Simulation summary

1. Au1 C2 Ti3 (P63/mmc): r2SCAN meta-GGA mass per unit volume 7.98 g/cm³, atomisation energy per atom 6.30 eV per atom, N(EF) 0.56 per eV per atom
2. Ti2Ru (I4/mmm): GGA-PBEsol ΔEf -0.51 eV per atom
3. Cd3AsI3 (Pmm2): r2SCAN+rVV10 mass per unit volume 5.17 g/cm³, energy above the convex hull of competing phases 15 meV atom⁻¹, atomisation energy per atom 2.13 eV per atom
4. F4 Ni5 O8 V2 (P-1): r2SCAN meta-GGA ΔEf -2.03 eV per atom
5. Ba1 Li1 Nb1 O4 (I-4): HSE06 hybrid DFT cell volume per atom 16.6 Å3/atom
6. Ge1 N2 Zn1 (P-42c): r2SCAN meta-GGA cell volume per atom 11.3 Å3/atom [observed: Ge1 N2 Zn1 (Pna21): volume = 11.40 Å³/atom (diffraction)]
7. Cu1 F7 Fe1 Rb1 (C2): r2SCAN+U mass per unit volume 3.78 g/cm³, energy above the convex hull of competing phases 11 meV atom⁻¹
8. B4 Cr2 Re1 V1 (Imm2): GGA-PBE ΔEf -0.54 eV per atom
9. Br1 Cd1 F1 (Imma): r2SCAN meta-GGA mass per unit volume 5.06 g/cm³, energy above the convex hull of competing phases 54 meV atom⁻¹, atomisation energy per atom 2.82 eV per atom
10. LaBiF6 (Pm): HSE06 hybrid DFT calculated smallest direct gap 6.62 eV, mass per unit volume 6.73 g/cm³, energy above the convex hull of competing phases 21 meV atom⁻¹
11. Ag2 Sn1 Te3 (Imm2): HSE06 hybrid DFT ΔEf -0.22 eV per atom
12. Ba2InO2N (Cmc21): r2SCAN meta-GGA cell volume per atom 18.8 Å3/atom
13. Cs2 H6 In1 Na1 (R-3m), gap: G0W0, wavelength: 589, thickness: 500: G0W0 from r2SCAN calculated G0W0 band gap to which the spectrum is shifted 3.67 eV
14. Cr1 F5 K2 O1 (Cmcm): r2SCAN+U fit to orders, Monte Carlo T_N from exchange constants fitted to spin-configuration energies 1 K
15. As1 K2 O5 V1 (P21/m): r2SCAN meta-GGA net magnetization 0.00 μ_B/atom
16. Sr2YOsO6 (P21/c): r2SCAN meta-GGA mass per unit volume 6.63 g/cm³, energy above the convex hull of competing phases -58 meV atom⁻¹, atomisation energy per atom 6.04 eV per atom